Crystal & Space group & Case & Method & Remark & Result & measured \\
\hline
Ag3 Au1 Ba2 Sn4 & P-4m2, tetragonal & - & DFT-PBEsol & - & calculated bandgap energy 0.00 eV & - \\
SnZnSe2 & P4/mmm & - & PET-OMAD-S (machine-learned potential) & - & volume per atom 22.4 Å³ per atom & - \\
Br1 Cs1 F2 & P63/mmc, hexagonal & - & r2SCAN+D3(BJ) & - & calculated bandgap energy 3.71 eV & - \\
Ru6 Ti5 & Immm, orthorhombic & - & DFT-PBEsol & - & volume per atom 14.7 Å³ per atom & - \\
3R-copper indium oxide & - & +1.5% shear strain between [1-100] and [11-20] & DFT-PBEsol & - & energy difference ΔE with respect to the unstrained lattice 0.480 meV/atom; shear stress τ 0.752 GPa & - \\
cuprite cuprous oxide & - & +2.25% shear strain between [110] and [001] & BLYP & - & calculated bandgap energy 0.62 eV & unstrained Cu2O (cuprite, Pn-3m): band gap = 2.17 eV \\
Br1 F1 In1 & C2/m, monoclinic & - & B3LYP & - & calculated bandgap energy 3.23 eV & - \\
Ba1 Ga2 Ge1 O6 & R-3, rhombohedral & R-3 order with 67% unlike pairs & DFT-r2SCAN & - & volume per atom 13.9 Å³ per atom & - \\
C20H8N2S4 & P21, monoclinic & - & rev-vdW-DF2 & - & volume per atom 11.9 Å³ per atom & volume = 12.16 Å³/atom (298 K, diffraction) \\
TaMn2Ga & Fm-3m & - & PBEsol+DMFT & - & maximum PM-phase persistent d-shell moment 1.349 μ_B; largest instantaneous d-shell magnetic moment 2.361 μ_B; mass enhancement factor 2.650 & - \\
Mg1 Pt2 Sc3 & P4/mmm, tetragonal & - & DFT-r2SCAN & - & calculated density 7.874 g/cm^3; mean nearest-neighbor separation 2.876 Å; lattice constant a 3.390 Å; unit cell dimension c 10.08 Å; mean bond length between the Pt site and its 8 nearest neighbours 2.853 Å & - \\
Fe2 Pb1 Si1 & P4/mmm, tetragonal & - & vdW-DF2 & - & net magnetization 0.88 μ_B/atom & - \\
Be3 Cd5 S7 Te1 & Cm, monoclinic & -1% uniaxial strain along [010] & MACE-MPA-0 (machine-learned potential) & - & energy difference ΔE with respect to the unstrained lattice 0.384 meV/atom; tension-positive uniaxial stress -0.553 GPa & - \\
Mo1 Pt1 Sn1 Te6 & P3m1, trigonal & - & r2SCAN+rVV10 & - & density of electronic states g(E) within roughly 0.2 eV on either side of the Fermi level 0.507 states/eV per atom & - \\
Mg1 O2 Sn1 & Pmn21, orthorhombic & on the lattice of CdSnO2 & PBEsol+D3 & doubtful & CBM effective mass 0.59 m₀ & - \\
Nb1 Pt1 Ta1 Te6 & Cm, monoclinic & -1.5% biaxial strain in the (001) plane & HSE12s & - & calculated bandgap energy 0.00 eV & - \\
Heusler ZrCo2Al & - & - & DFT-PBEsol & - & volume per atom 13.5 Å³ per atom & - \\
C9H6AuClN3PS3 & P-1 & at 2 GPa & PET-OMat-S+D3(BJ) (machine-learned potential) & - & volume per atom 12.4 Å³ per atom & C9H6AuClN3PS3 (P-1) at ambient pressure: volume = 14.09 Å³/atom (100 K, diffraction) \\
oxygen (O) & P42/mnm, tetragonal & at 3 GPa & LDA+SOC & doubtful: the gap is so narrow that the bands may be crossed or inverted & calculated bandgap energy 0.03 eV & - \\
Ir1 La1 Zn1 & P-62m, hexagonal & - & optB88-vdW & - & density of electronic states g(E) within roughly 0.2 eV on either side of the Fermi level 0.470 states/eV per atom & - \\
Mg6Zr3Sc5 & Amm2 & Amm2 order with 25% unlike pairs & DFT-r2SCAN & - & calculated density 3.260 g/cm^3; mean nearest-neighbor separation 3.155 Å; lattice constant a 4.570 Å; length of lattice vector b 4.571 Å; unit cell dimension c 31.42 Å & - \\
Hf2 S6 Ti1 & C2/m, monoclinic & on the lattice of Hf2TiSe6 & HSE06+D3(BJ) & - & calculated bandgap energy 1.58 eV & - \\
Ga1 Sb1 Se3 & Cc, monoclinic & - & DFT (LDA) & doubtful: it includes the strain energy of another functional's geometry & ΔHf -0.34 eV/atom & - \\
Cd1 Na2 S3 Se1 Si1 & Cmc21, orthorhombic & - & DFT-r2SCAN & - & volume per atom 21.7 Å³ per atom & - \\